r2SCAN+D3(BJ) gives an antimony-for-tellurium substitution (Sb_Te) in MoSTe (Pnma, #62) (1 of 8 replaced) a lattice parameter a of 13.81 Å, a lattice parameter b of 3.319 Å, a unit-cell parameter c of 5.746 Å, a ⟨d⟩ from the doped site to its 3 NNs of 2.768 Å and a lattice volume change on a per-atom basis of -1.087 %. PET-OMat-S (machine-learned potential) gives a neutral H interstitial in SrCa3Au4 (P4/mmm) (32-atom cell, from the pure elements) a formation energy E_f of -0.03 eV. r²SCAN predicts that the (110) surface plane of MgNi₂Al (P4/mmm, #123) (slab thickness = 6.1 Å) has a γ_surf of 1.60 J m-2. PBEsol gives Ca₂Fe₂P₂CN (Imma, #74) a DOS within ~0.4 eV of EF of 0.583 states/eV per atom, a degree of spin polarisation around EF of -24.84 %, a maximum atom-resolved spin moment of 0.380 μB and an alloy formation enthalpy from the P4/nmm parent compounds CaFePN and CaFePC of -4.558 meV atom⁻¹. PBE0@PBE predicts that the (110) surface plane of Cs₂PtF₆ (Fm3̄m, #225) (slab thickness = 6.3 Å) has a calculated bandgap of 5.71 eV. HSE06 predicts that the (112̄0) surface plane of ordered In₀.₂Ga₀.₈P (R3m, #160) (slab thickness = 7.8 Å) has an ionization potential (IP) of 5.81 eV. optB88-vdW gives the (0001) surface plane of WCuAl (P3₁12, #151) (slab thickness = 10.6 Å) a work function Φ of 4.71 eV. LDA gives the (110) surface plane of Mn₂CoSb (F4̄3m, #216) (slab thickness = 4.2 Å) a DOS within ~0.2 eV of EF of 0.836 states/eV per atom, a degree of spin polarisation around EF of -30.69 % and a maximum atom-resolved spin moment of 4.049 μB. PBEsol gives a mercury-for-zinc substitution (Hg_Zn) in Ca₅Zn₂Al (Fmmm, #69) (1 of 8 replaced) a ΔE_sub of -0.76 eV. HSEsol predicts that LaYPS (R3m, #160) has a DOS within ~0.4 eV of EF of 0.270 states/eV per atom. PBEsol predicts that the (110) surface plane of Fe₄PdNi₅ (Pmmm, #47) (slab thickness = 4.1 Å) has a γ_surf of 2.27 J m-2. HSE06 predicts that a neutral oxygen-site vacancy (V_O) in BaY₂O₄ (Fd3̄m, #227) (28-site supercell) has a calculated maximum gap around the Fermi energy of 3.259 eV and a calculated HOMO-LUMO energy gap ΔEHL of 1.526 eV. HSE06+D3(BJ) gives a 2D sheet of Ca₂HgBr₆ (C2/m, #12) (2 monolayers) a conduction-band effective mass of 0.54 m_0. HSE06 predicts that the (112̄0) surface plane of VGaO₂ (R3̄m, #166) (slab thickness = 4.1 Å) has a work function Φ of 3.57 eV. HSE06 gives an oxygen-for-phosphorus substitution (O_P) (site 3 of 4) in In₅Ga₂P₄As₃ (Cm, #8) (1 of 12 replaced) (remark: doubtful) a total magnetization of the cell of 0.499 μB and a maximum atom-resolved spin moment of 0.034 μB. HSE06 predicts that a neutral silicon-site vacancy (V_Si) (site 1 of 3) in Ca₂RhPt₃Si₄ (P4̄m2, #115) (40-site supercell) has a DOS within ~0.4 eV of EF of 0.322 states/eV per atom. LDA predicts that BaAu₂GaGe (P4/nmm, #129) has a DOS within ~0.2 eV of EF of 0.458 states/eV per atom. PBEsol gives the (010) surface plane of Al₂BiSbO₈ (Cmmm, #65) (slab thickness = 9.8 Å) a calculated bandgap of 0.68 eV. vdW-DF2 predicts that Fr₆Ga₈Sn (Cm, #8) (dopants close together) (remark: doubtful: it includes the strain energy of another functional's geometry) has an energy change ΔE on forming the pair from isolated defects of -0.136 eV. r²SCAN predicts that GdYSc2O6 (Pmn21) has a heat of formation of -3.84 eV/atom. LDA (VWN) gives Mg5NbO6 (C2/m) a DOS within ~0.4 eV of EF of 0.565 states/eV per atom. LDA predicts that a lead-for-gallium substitution (Pb_Ga) in tetragonal AgGaS₂ (1 of 16 replaced) (remark: doubtful: the moment doesn't fit the electron count, so bands are partly filled on this k-mesh) has a calculated maximum gap around the Fermi energy of 0.218 eV and a calculated HOMO-LUMO energy gap ΔEHL of 0.000 eV. Experiment gives undoped AgGaS2 (I-42d) a band gap of 2.64 eV (optical absorption edge). r²SCAN gives a cobalt-for-chromium substitution (Co_Cr) in CrGa₄ (R3̄m, #166) (1 of 5 replaced) a lattice parameter a of 7.886 Å, a unit-cell parameter c of 4.820 Å, a ⟨d⟩ from the doped site to its 8 NNs of 2.406 Å and a lattice volume change on a per-atom basis of -1.453 %. r²SCAN gives PdNb2Te5Se (Cm) (remark: doubtful: it includes the strain energy of another functional's geometry) an alloy formation enthalpy from the C2/m parent compounds PdNb₂Se₆ and PdNb₂Te₆ of 5.205 meV atom⁻¹. r2SCAN+rVV10 predicts that a neutral Ti vacancy (next to 4 Al and 8 Ti) in Ti4CuAl (P4/mmm) (24-atom cell, from the pure elements) (remark: doubtful: it includes the strain energy of another functional's geometry) has a formation energy E_f of 2.50 eV. PET-OMat-S (machine-learned potential) predicts that Cu4ScInAl2S4Se4 (C2) has a bulk modulus B of 66 GPa. r²SCAN gives the (11-20) surface of CoNiCu2 (P-6m2) (6.2 Å film) a calculated bandgap of 0.00 eV. r2SCAN+rVV10 predicts that a sheet of Hf2ZrV2Se10 (C2/m) (2 layers) (remark: doubtful) has a degree of spin polarisation around EF of 60.03 %. r²SCAN predicts that a palladium-for-platinum substitution (Pd_Pt) (site 1 of 2) in D022 VPt₃ (I4/mmm, #139) (1 of 24 replaced) has a DOS within ~0.4 eV of EF of 0.844 states/eV per atom, a degree of spin polarisation around EF of 36.68 %, a total magnetization of the cell of 8.209 μB and a maximum atom-resolved spin moment of 1.364 μB. r²SCAN gives Sc4CN (P2/m) a lattice parameter a of 5.597 Å, a lattice parameter b of 3.251 Å and a unit-cell parameter c of 5.649 Å. r²SCAN gives W5Al (C2/m) a bulk modulus B of 270 GPa. DSH gives RbCu₂VS₄ (Ama2, #40) a calculated maximum gap around the Fermi energy of 3.345 eV and a calculated HOMO-LUMO energy gap ΔEHL of 3.345 eV. When it is measured, the band gap is 1.45 eV (optical measurement).